| Crystal | Space group | Case | Method | Volume per atom [Å³/atom] | experiment |
|---|---|---|---|---|---|
| rutile zinc(II) fluoride | No. 136 | - | r²SCAN | 11.5 | volume = 11.55 Å³/atom (diffraction) |
| ordered Mg0.375Cd0.625Te | No. 38 | Amm2 atomic arrangement with 54% mixed pairs | DFT-LDA | 33.3 | - |
| ordered LiCl0.75Br0.25 | No. 65 | -2% strain applied along the [100] axis | vdW-DF2 | 18.7 | - |
| CuIn intermetallic | No. 123 | - | GGA-PBE | 17.8 | - |
| Ti2MoPt intermetallic | No. 225 | - | rev-vdW-DF2 | 15.3 | - |
| AsGa2N | No. 8 | - | GGA-PBEsol | 16.4 | - |
| NaScHf2O6 | I-42m | at 4 GPa | GGA-PBE | 12.4 | - |
| VTiCN | P4/mmm | +1% uniaxial strain along [001] | PET-OMAD-S (machine-learned potential) | 9.2 | - |
| O8Si3Ti | No. 166 | R-3m atomic arrangement with 38% mixed pairs | rigid-ion Morse (force field) | 18.5 | - |
| B5PSm | No. 99 | - | GGA-PBE | 11.6 | - |
| Al3Au intermetallic | No. 221 | - | EAM (force field) | 16.8 | - |
| ordered Hg0.25Zn0.75Te | No. 156 | (11-20) biaxial strain, ε = +1.5% | GGA-PBE | 32.3 | - |
| zirconium titanium niobium nitride Zr2TiNbN4 | No. 47 | - | GGA-PBEsol | 10.9 | - |
| TaNbAs2 | Imm2 | -0.5% biaxial strain in the (001) plane | r²SCAN | 17.4 | - |
| cobalt nickel silicide Co3NiSi8 | No. 12 | -2.4% strain applied along the [001] axis | r²SCAN+rVV10 | 12.4 | - |
| BrF5Pb3 | No. 36 | under 4.5 GPa pressure | MACE-MPA-0 (machine-learned potential) | 18.1 | - |
| lead phosphide PbP | No. 225 | under 4 GPa pressure | PET-OMat-S (machine-learned potential) | 23.0 | - |
| magnesium zinc oxide Mg2ZnO3 | No. 187 | - | rigid-ion Morse (force field) | 11.1 | - |
| potassium magnesium scandium nitride KMgScN2 | No. 115 | +2.4% strain applied along the [001] axis | PBE+rVV10L | 19.7 | - |
| B2 RhAl | Pm-3m | - | SCAN | 13.1 | - |
| C4Si3W | No. 156 | (0001) biaxial strain, ε = +1.5% | GGA-PBE | 11.4 | - |
| Ho5Fe3Al2 intermetallic | No. 199 | - | GGA-PBE | 20.6 | - |
| CrN | I4/mmm | -0.8% uniaxial strain along [110] | GGA-PBE | 8.8 | unstrained CrN (Fm-3m): volume = 8.92 Å³/atom (diffraction) |
| ordered Hg0.5Zn0.5S | No. 160 | (0001) biaxial strain, ε = +3% | DFT-LDA | 22.4 | - |